Computed values

Q: What does GW (G0W0@PBE) give for YBi2O4Cl (P4/mmm, No. 123) (+2.25% [001] uniaxial strain)?
A: The theoretical smallest direct gap is 2.623 eV.

Q: What does HSE06 give for PbAl2TiO6 (I-42m) (at 10 GPa)?
A: The theoretical smallest direct gap is 2.016 eV.

Experimentally, GaAlO3 (alloy, R-3c) has a band gap of 6.45 eV (film, XPS energy-loss onset).
Q: What does HSE06@PBE give for GaAlO3 (R32) (-1% biaxial strain in the (0001) plane)?
A: The theoretical smallest direct gap is 6.126 eV.

As measured, unstrained BeSe (zincblende, F-43m) has a smallest direct gap of 5.5 eV (direct gap at zone centre).
Task: estimate the HSE06 result for zinc blende beryllium selenide (-2.4% [111] uniaxial strain).
Answer: theoretical smallest direct gap 5.394 eV

Q: What does LDA give for SnMgO2 (P4/nmm)?
A: The theoretical smallest direct gap is 2.182 eV.

Task: estimate the r2SCAN+rVV10 result for Sb4SeTe5 (Cm) (at 2 GPa) (remark: doubtful: the gap is so narrow that the bands may be crossed or inverted).
Answer: theoretical smallest direct gap 0.128 eV

Task: estimate the PBE result for Si5GeN8 (Cc).
Answer: theoretical smallest direct gap 4.166 eV

Task: estimate the PBE0@PBE result for ordered ZnS0.875Se0.125 (P3m1, No. 156).
Answer: theoretical smallest direct gap 3.662 eV

Q: What does PBEsol give for zinc silicon nitride (P3m1, No. 156)?
A: The theoretical smallest direct gap is 0.738 eV.

Q: What does HSE06 give for ordered Hf0.25Zr0.5Ti0.25O2 (Pmm2, No. 25)?
A: The theoretical smallest direct gap is 4.452 eV.

In experiments on unstrained ZnS (8H, P63mc), the band gap is 3.83 eV.
Task: estimate the LDA result for 8H-zinc sulfide (-3% (0001) biaxial strain).
Answer: theoretical smallest direct gap 2.390 eV

When CsI (Pm-3m) is measured, the band gap is 6.1 eV (CsCl type).
Q: What does PBEsol give for CsCl-type cesium iodide (Pm-3m, No. 221)?
A: The theoretical smallest direct gap is 3.933 eV.

Measurements on unstrained CsPbCl1.5Br1.5 (alloy, Pnma) find a band gap of 2.72 eV.
Task: estimate the HSE06 result for ordered CsPbCl1.5Br1.5 (P-4m2, No. 115) (+3% (001) biaxial strain).
Answer: theoretical smallest direct gap 2.806 eV

Task: estimate the HSE06 result for a sheet of NbOBrI.
Answer: theoretical smallest direct gap 1.992 eV

Q: What does HSE06 give for BC2N (Pmm2, No. 25)?
A: The theoretical smallest direct gap is 3.062 eV.

Q: What does PBEsol give for Li2PbSrH6 (P4/mmm, No. 123) (keeping the Li2BaSrH6 lattice) (remark: doubtful: the gap is so narrow that the bands may be crossed or inverted)?
A: The theoretical smallest direct gap is 2.123 eV.